First-principles data

| Crystal | Symmetry | System | experiment | Method | Average volume per atom [Å^3/atom] |
|---|---|---|---|---|---|
| 2H-MoTe2 | - | - | volume 24.96 Å³/atom (diffraction) | rev-vdW-DF2 | 25.4 |
| CdSe2O5 | C2/c | - | volume 14.89 Å³/atom (298 K, diffraction) | DFT (PBEsol) | 15.0 |
| ordered Hf0.25Zr0.75Se2 | R-3m, rhombohedral | - | - | DFT (PBEsol) | 21.2 |
| Mg3ZnO4 | Cmmm | -3% biaxial strain in the (001) plane | - | rigid-ion Morse (force field) | 9.0 |
| Ti2HfSr3O9 | P4/mmm, tetragonal | uniaxially strained by -2.4% along [001] | - | DFT (PBEsol) | 12.3 |
| ordered CrP0.5As0.5 | Pmn2_1, orthorhombic | - | - | DFT (PBE) | 13.2 |
| Co3Ti3Ge2Si | P-6, hexagonal | - | - | MACE-MPA-0 (machine-learned potential) | 13.5 |
| Hf4Co4Si7 | I4/mmm, tetragonal | - | - | SevenNet-0 (machine-learned potential) | 13.9 |
| RuSr2O2S2 | I4/mmm, tetragonal | - | - | DFT (PBEsol) | 16.9 |
| Nb2SrBa3O9 | P-3m1, trigonal | - | Nb2SrBa3O9 (P63/mmc): volume 16.33 Å³/atom (diffraction) | DFT (PBEsol) | 15.5 |
| Ga3AlN4 | R-3m | - | - | DFT (r2SCAN) | 9.1 |
| zinc-blende Si0.5Sn0.5 | - | - | - | GFN1-xTB (tight binding) | 27.5 |